First-principles data

MACE-MPA-0 (machine-learned potential) gives PtTa4C4Sn (space group P3m1) an elastic constant C44 of 9.05 GPa, a Poisson's ratio (Hill average) of 0.457, a longitudinal speed of sound in a polycrystal of 3.467 km/s, a transverse speed of sound in a polycrystal of 0.976 km/s and an elastic Debye temperature of 132.3 K.
GFN1-xTB (tight binding) gives a 2D sheet of WS2 (uniaxial strain εxx = +1.5%, x ∥ shortest lattice vector) a lowest optical phonon at the zone centre (negative if imaginary) of 303.9 cm⁻¹.
DFT-PBEsol gives InGaAlSb3 (space group P6_3mc) a lowest optical phonon at the zone centre (negative if imaginary) of 23.84 cm⁻¹.
Measurements on BaPtGe (P213) find a = 6.747 Å (chiral cubic, single crystal, 300 K, x-ray diffraction). DFT-PBEsol gives BaPtGe (space group P2_13) a density of 8.763 g/cm³, a mean distance to the nearest neighbour of 2.687 Å, a lattice constant a of 6.746 Å and a mean distance from the Ge site to its 3 nearest neighbours of 2.429 Å.
DFT-PBE predicts that In3Sn (space group Cmmm) (biaxially strained by -0.75% in the (010) plane) has a volume of 27 Å³ per atom.
GLLB-SC gives Sc2Ti2O7 (space group C2/m) a computed smallest direct gap of 6.220 eV.
WC predicts that Pt2Ni2SiGe3 (space group Pm) has a density of states within about 0.2 eV of the Fermi level of 0.337 states/eV per atom.
MACE-MPA-0 (machine-learned potential) predicts that W3MnCo4P4 (space group Pm) has a volume of 12 Å³ per atom.
SevenNet-l3i5 (machine-learned potential) gives ordered W0.75Mo0.25O3 (space group P4) (remark: without LO-TO splitting) a highest zone-center phonon of 1006 cm⁻¹.
DFT-r2SCAN predicts that a 2D sheet of In5GaSe6 (remark: doubtful) has an electron affinity of 4.3 eV.
DFT-r2SCAN predicts that GaB2N2Sb (space group Cm) (at 2 GPa) has a density of states within about 0.2 eV of the Fermi level of 0.260 states/eV per atom.
Experiment gives unstrained Ta2O5 (phase not stated) a band gap of 4.2 eV (300 K). DFT-PBE gives Ta2O5 (space group Cmmm) (+1% biaxial strain in the (100) plane) a computed band gap of 2.2 eV.
As measured, unstrained NbN (Fm-3m) has a Poisson's ratio of 0.26 (sound velocity) and a Debye temperature of 363 K (calorimetric, heat capacity). As measured, unstrained NbN (hexagonal epsilon-NbN, P63/mmc) has a longitudinal speed of sound of 8.77 km/s (ceramic, 300 K, ultrasonic interferometry) and a transverse speed of sound of 4.91 km/s (ceramic, 300 K, ultrasonic interferometry). DFT-PBEsol gives NbN (space group Fm-3m) (on the lattice of ZrN) a Poisson's ratio (Hill average) of 0.292, a longitudinal speed of sound in a polycrystal of 6.492 km/s, a transverse speed of sound in a polycrystal of 3.517 km/s and an elastic Debye temperature of 513.4 K.
r²SCAN+D3(BJ) gives ScHO2 (space group Cmc21) (at 4 GPa) a lowest optical phonon at the zone centre (negative if imaginary) of 159.8 cm⁻¹.
Measurements on unstrained ZnGeAs2 (I-42d) find a volume of 22.40 Å³/atom (diffraction). DFT-r2SCAN predicts that chalcopyrite ZnGeAs2 (space group I-42d) (biaxially strained by -1.5% in the (110) plane) has a volume of 22 Å³ per atom.
PBE+D3(BJ) predicts that MoAsBr (space group R3m) has a volume of 20 Å³ per atom.
LDA (VWN) predicts that Be2BiBr (space group P3m1) (constrained to the Be2BiI lattice) has a density of states within about 0.2 eV of the Fermi level of 0.147 states/eV per atom.
PET-OMat-S (machine-learned potential) predicts that IrMoO5 (space group Amm2) (biaxially strained by +1.6% in the (001) plane) has a volume of 14 Å³ per atom.
WC gives a sheet of FeTe (remark: doubtful) a density of states within about 0.2 eV of the Fermi level of 0.570 states/eV per atom and a spin polarisation near the Fermi level of 7.65 %.
AM05 gives ordered FeGe0.5Si0.5 (space group P-6m2) a density of states within about 0.4 eV of the Fermi level of 0.803 states/eV per atom, a spin polarisation near the Fermi level of -59.08 % and a largest spin moment on one atom of 1.192 μB.
DFT-PBE gives NaTiNBr (space group R3m) a mean Fermi velocity of 1.667 10⁵ m/s and a largest spin moment on one atom of 0.821 μB.
DFT-PBE predicts that FeCoSi4 (space group P4/mmm) has a density of 4.860 g/cm³ and a mean distance to the nearest neighbour of 2.326 Å.
DFT-HSE06 predicts that ilmenite-type MnSnO3 has a largest spin moment on one atom of 4.574 μB.
DFT-r2SCAN gives RbGaCuN2 (space group P-4m2) (uniaxial strain ε = +3% along [001]) a density of states within about 0.2 eV of the Fermi level of 0.773 states/eV per atom.